Calculated properties

formula; space group; system; theory; remark; calculated widest DOS gap near the Fermi level E_F [eV]; calculated energy gap between occupied and unoccupied states [eV]; lab value
Sn3Si5; Pmm2; -; HSEsol; -; 0.330; 0.330; -
monoclinic SiO2; Cc, monoclinic; -; PBEsol+D3(BJ); -; 6.644; 6.644; SiO2 (amorphous, fused silica): band gap 9.0 eV (298 K)
cubic SrTiO3; -; Au substituting for Ti, 25% Au; r²SCAN; doubtful: the cell's symmetry or starting geometry may have kept it from a lower structure; 0.866; 0.000; undoped SrTiO3 (Pm-3m): band gap 3.2 eV (powder, photoelectrochemical photocurrent spectrum)
trigonal SrMg2F6; P-31m, trigonal; -; DD-r2SCANH; -; 13.15; 13.15; -